Simulation summary

Q: What does MACE-MPA-0 (machine-learned potential) give for ordered Sn$_{0.5}$Ge$_{0.25}$Si$_{0.25}$ (space group P$\bar{4}$m2, tetragonal)?
A: The bulk modulus is 62 GPa.

Task: estimate the DFT-r2SCAN result for ZrTiC2 (space group P-6m2).
Answer: density of states within about 0.2 eV of the Fermi level 0.127 states/eV per atom

Task: estimate the DFT-PBE result for BaHfAu$_{8}$Sb$_{4}$ (space group C2/m, monoclinic).
Answer: volume 23.1 Å³/atom

As measured, LaScO3 (Pnma) has a volume of 13.31 Å³/atom (diffraction).
Q: What does MACE-MPA-0 (machine-learned potential) give for orthorhombic perovskite LaScO$_{3}$?
A: The volume is 13.5 Å³/atom.

Task: estimate the PET-MAD-S 1.6 (machine-learned potential) result for KAl2Ga (space group F-43m).
Answer: volume 21.8 Å³/atom

Task: estimate the PET-MAD-S 1.6 (machine-learned potential) result for MgHgSeTe (space group P3m1, trigonal).
Answer: formation energy -0.70 eV/atom

Q: What does DFT-PBE give for ordered Mg$_{0.25}$Zn$_{0.75}$O (space group I$\bar{4}$2m, tetragonal) (+0.75% biaxial strain in the (001) plane)?
A: The volume is 12.4 Å³/atom.

Task: estimate the SCAN result for an ultrathin sheet of Sb$_{4}$S$_{3}$SeTe$_{2}$ (+4% uniaxial strain along a shortest lattice vector).
Answer: calculated smallest direct gap 0.921 eV

Q: What does DFT-PBE give for Al7CCl12 (space group R-3) (on the lattice of Ga7CCl12) (remark: doubtful)?
A: The density of states within about 0.4 eV of the Fermi level is 0.188 states/eV per atom.

Experimentally, BaSi (Cmcm) at ambient pressure has a volume of 30.97 Å³/atom (diffraction).
Q: What does DFT-PBE give for BaSi (space group Cmcm) (at 0.5 GPa)?
A: The volume is 31.4 Å³/atom.

Task: estimate the PBE+D2 result for YGa3Al2N6 (space group Cm).
Answer: calculated smallest direct gap 2.183 eV

As measured, NiO (Fm-3m) has a bulk modulus of 205 GPa (bunsenite, single crystal, 298 K, adiabatic).
Q: What does rigid-ion Morse (force field) give for rock-salt NiO (remark: not the ground state)?
A: The bulk modulus is 195 GPa.